{"compound": "Sn₃Pd", "space_group": "Cmce, #64", "system": "-1% biaxial strain in the (001) plane", "experiment": "Sn3Pd (Cmce): a = 17.147, b = 6.458, c = 6.488 Å (diffraction, on the paper's own axes)", "method": "DFT (r2SCAN)", "a [Å]": 17.15, "b lattice parameter [Å]": 6.444, "lattice parameter c [Å]": 6.583, "calculated density [g/cc]": 8.444, "average distance from each atom to its closest neighbor [Å]": 2.810, "min. Pd–1NN distance [Å]": 2.799}
{"compound": "Zr₄Hf₄CN", "space_group": "C2/m, #12", "method": "DFT (PBEsol)", "a [Å]": 21.44, "b lattice parameter [Å]": 3.194, "lattice parameter c [Å]": 5.520, "calculated density [g/cc]": 10.04, "average distance from each atom to its closest neighbor [Å]": 2.602, "lattice parameter β (conventional cell) [degrees]": 104.9}
{"compound": "RuPuB₄", "space_group": "Cmmm, #65", "system": "+3% uniaxial strain along [010]", "method": "DFT (PBEsol)", "remark": "not the ground state", "a [Å]": 7.302, "b lattice parameter [Å]": 9.652, "lattice parameter c [Å]": 3.439, "calculated density [g/cc]": 10.64, "average distance from each atom to its closest neighbor [Å]": 1.986, "min. B–1NN distance [Å]": 1.750}
{"compound": "CuNiLaNaAs₂", "space_group": "P-6m2, #187", "system": "-0.8% biaxial strain in the (0001) plane", "method": "DFT (r2SCAN)", "a [Å]": 4.063, "lattice parameter c [Å]": 16.89, "calculated density [g/cc]": 5.968, "average distance from each atom to its closest neighbor [Å]": 2.588, "min. La–1NN distance [Å]": 3.038, "longest La–neighbour distance in the first coordination sphere [Å]": 3.266}
{"compound": "Ga₂Pt₂ScSr", "space_group": "P-3m1, #164", "method": "DFT (r2SCAN)", "a [Å]": 4.394, "lattice parameter c [Å]": 7.413, "calculated density [g/cc]": 8.871, "average distance from each atom to its closest neighbor [Å]": 2.741}
{"compound": "PtCs₂I₆", "space_group": "Fm-3m, #225", "system": "+0.75% biaxial strain in the (111) plane", "experiment": "unstrained PtCs2I6 (Fm-3m): a = 11.37 Å (powder)", "method": "DFT (r2SCAN)", "a [Å]": 11.61, "calculated density [g/cc]": 5.187, "average distance from each atom to its closest neighbor [Å]": 3.010, "min. Pt–1NN distance [Å]": 2.701, "longest Pt–neighbour distance in the first coordination sphere [Å]": 2.701, "lattice strain perpendicular to the (111) planes [%]": -0.394}
{"compound": "GeO₂", "space_group": "C2/m, #12", "experiment": "GeO2 (tetragonal, P42/mnm): density = 6.28 g/cm³ (single crystal)", "method": "hybrid DFT (HSE06)", "a [Å]": 11.12, "b lattice parameter [Å]": 15.62, "lattice parameter c [Å]": 9.386, "calculated density [g/cc]": 2.649, "average distance from each atom to its closest neighbor [Å]": 1.728, "lattice parameter β (conventional cell) [degrees]": 105.3}
{"compound": "MoAs₂", "space_group": "Cmc2₁, #36", "system": "at 12 GPa", "method": "DFT (r2SCAN)", "a [Å]": 3.195, "b lattice parameter [Å]": 11.56, "lattice parameter c [Å]": 5.191, "calculated density [g/cc]": 8.519, "average distance from each atom to its closest neighbor [Å]": 2.418, "min. As–1NN distance [Å]": 2.357}
{"compound": "MoHfTi₂C₄", "space_group": "C2/m, #12", "system": "-0.75% biaxial strain in the (001) plane", "method": "DFT (r2SCAN)", "a [Å]": 10.25, "b lattice parameter [Å]": 3.097, "lattice parameter c [Å]": 5.421, "calculated density [g/cc]": 8.197, "average distance from each atom to its closest neighbor [Å]": 2.171, "min. Mo–1NN distance [Å]": 2.193}
{"compound": "Cs₃SbO₄", "space_group": "Imm2, #44", "method": "hybrid DFT (HSE06)", "a [Å]": 6.722, "b lattice parameter [Å]": 9.207, "lattice parameter c [Å]": 7.044, "calculated density [g/cc]": 4.453, "average distance from each atom to its closest neighbor [Å]": 2.232}
{"compound": "cinnabar (HgS)", "space_group": "P3221", "system": "-1.5% biaxial strain in the (11-20) plane", "experiment": "unstrained HgS (α, cinnabar, P3121): a = 4.149, c = 9.495 Å", "method": "HSE06+D3", "remark": "doubtful: two programs disagree under rev-vdW-DF2", "a [Å]": 4.240, "longest Hg–neighbour distance in the first coordination sphere [Å]": 2.369}
{"compound": "SnNbHf₂S₈", "space_group": "P2/m, #10", "system": "-2% uniaxial strain along [001]", "method": "r²SCAN+D3(BJ)", "a [Å]": 5.894, "b lattice parameter [Å]": 3.574, "lattice parameter c [Å]": 12.28, "calculated density [g/cc]": 5.299, "average distance from each atom to its closest neighbor [Å]": 2.505, "min. Nb–1NN distance [Å]": 2.468}